First-principles data

[GGA-PBE] wurtzite indium(III) phosphide [P63mc]: computed band-gap energy = 0.69 eV; vs lab value: InP (P63mc): band gap 1.42 eV (nanostructure, 300 K, photoluminescence)
[PET-MAD-S 1.6 (machine-learned potential)] AuCuSn2 [P-3m1], -1.6% biaxial strain in the (0001) plane: E_strain = 4.732 meV per atom, direction-averaged in-plane stress σ_ip (positive for tension) = -2.315 GPa
[DFT-LDA] ordered Si0.25Ge0.75 [P-4m2]: computed direct band gap = 0.682 eV
[PBE+U] K4SbNiO5 [Cm]: magnetization M = 0.27 μB/atom
[B3LYP] TaSbO5 [I4mm]: computed direct band gap = 4.034 eV
[r²SCAN] Ga3AlIn2N6 [P31m]: cell volume per atom = 12.5 A^3/atom
[rigid-ion Morse (force field)] Sr2ZrSnO6 [I4/m]: cell volume per atom = 13.7 A^3/atom
[MACE-MPA-0 (machine-learned potential)] CdAuAlO4 [R3m]: cell volume per atom = 12.9 A^3/atom
[HSE03] HfZrTiS6, 2D sheet: electron affinity = 5.24 eV
[GGA-PBE] InPS4 [I-4], -1% biaxial strain in the (001) plane: cell length a = 5.790 Å, c-axis length = 9.239 Å, D_calc = 2.938 g/cm^3, average nearest-neighbor distance = 2.137 Å, d_min(S–first shell) = 2.059 Å, longest S–neighbour distance in the first coordination sphere = 2.059 Å; vs lab value: unstrained InPS4 (tetragonal, I-4): a = 5.6 Å, density 3.16 g/cm³
[GGA-PBEsol] In3Ga2AlP6 [P3m1]: bulk modulus B_0 = 74 GPa
[GGA-PBE] KLuS2 (potassium lutetium sulfide) [R-3m], at 2 GPa: electron band mass = 0.51 m_e